| compound | symmetry | system | theory | result | experiment |
|---|---|---|---|---|---|
| Bi4Si3O12 | I-43d | - | DFT-HSE06 | calculated least direct gap 5.39 eV; calculated band gap with spin-orbit coupling 4.72 eV | optical gap = 4.35 eV (single crystal, transmission cut-off wavelength) |
| CdSc2Se4 | Fd-3m | - | the study of doping limits (r2SCAN+rVV10, against HSE06's band edges) | n-type doping limit below the conduction-band bottom -0.55 eV; p-type doping limit above the valence-band top -0.17 eV | - |
| AgZnGaSe3 | C2221 | - | r2SCAN+rVV10 | density 5.59 g/cm³; energy above competing phases 13 meV/atom; cohesive energy 3.27 eV/atom | - |
| Pu2Hg3Bi3 | Pmmm | - | DFT-r2SCAN | volume 27.3 Å³ per atom | - |
| BaCo | R-3m | - | r2SCAN+rVV10 | volume 30.7 Å³ per atom | - |
| ZrMoN | P4/nmm | (001) slab | DFT-r2SCAN | adsorption energy of O by r2SCAN 0.383 eV | - |
| Ti3NbIn2N2 | P3m1 | - | DFT (LDA) | volume 13.9 Å³ per atom | - |
| In32RhS31 | P1 | - | DFT-r2SCAN | volume 24.6 Å³ per atom | - |
| CaCuAs | P63/mmc | - | DFT-r2SCAN | density 4.99 g/cm³; energy above competing phases -92 meV/atom; cohesive energy 3.90 eV/atom | - |
| kesterite-type Cu2HgSnSe4 | - | - | r2SCAN+rVV10 | density 6.52 g/cm³; energy above competing phases 9 meV/atom; cohesive energy 3.23 eV/atom; states at Fermi level 0.01 per eV per atom | Cu2HgSnSe4 (tetragonal, I-42m): density = 6.514 g/cm³ (calculated from lattice parameters, X-ray) |
| Y5Ge3C | P63/mcm | - | r2SCAN+rVV10 | formation energy -0.89 eV per atom | - |
| TiS3 | P21/m | - | DFT-r2SCAN | distance from the electrons' edge to the other spin's 0.00 eV; electrons' distance to the next band at their edge 0.57 eV; holes' least distance to the next band, among the states near their edge 0.01 eV; hole mass in the lightest direction 0.41 mₑ; hole mass in the heaviest direction 17.26 mₑ; distance from the holes' edge to the other spin's 0.00 eV | hole mass = 0.95 m_e (along b, nano-ARPES) |
| Ag2CdSnSeS3 | Cm | - | DFT-r2SCAN | volume 25.3 Å³ per atom | - |
| Mg4Te3Se | P-4m2 | (100) slab, atoms: as cut | r2SCAN+rVV10 | semilocal ionisation energy 5.23 eV; semilocal electron affinity 2.39 eV | - |
| ReGe2 | Pnma | - | DFT-r2SCAN | magnetic moment 0.00 μB per atom | - |
| ErNiCu | Imma | (110) slab | the study of adsorption in BEEF-vdW (on RPBE's structures) | spread of the adsorption energy of OH over BEEF-vdW's ensemble 0.34 eV; spread of the adsorption energy of Cl over BEEF-vdW's ensemble 0.27 eV; spread of the adsorption energy of Cl less that of OH over BEEF-vdW's ensemble 0.11 eV | - |
| Li5Nb6O18 | P1 | (2-10) surface | DFT-r2SCAN | surface energy 0.85 J/m² | - |
| Li3Mg5GeSb3 | R3m | - | DFT-r2SCAN | shear modulus 33 GPa; Young's modulus 78 GPa | - |
| ZrTa2N | P4/nmm | neutral N vacancy, N-rich | DFT-r2SCAN | formation energy 3.81 eV | - |
| Ag3BiTe4 | R3m | - | r2SCAN+rVV10 | bulk modulus 48 GPa | - |
| Cu2In2SeS3 | C2 | magnesium interstitial defect (Mg_{i}) | the study of a defect (r2SCAN, against HSE06's band edges) | defect's formation energy in mid-gap, under the growth that favours it 2.19 eV; interstitial's formation energy in mid-gap, from its element -0.13 eV | - |
| tetragonal perovskite BaTiO3 | - | - | r2SCAN for the defects, against the other code's G0W0 band edges | p-type doping limit above G0W0's valence-band top 0.91 eV; n-type doping limit below G0W0's conduction-band bottom -0.77 eV | - |
| Ra4SrHf5O15 | R-3m | - | the study of doping limits (r2SCAN, against HSE06's band edges) | p-type doping limit above the valence-band top 0.90 eV | - |
| HgBeS2 | I-42d | - | DFT-HSE06 | calculated least direct gap 2.53 eV; calculated band gap with spin-orbit coupling 2.52 eV | - |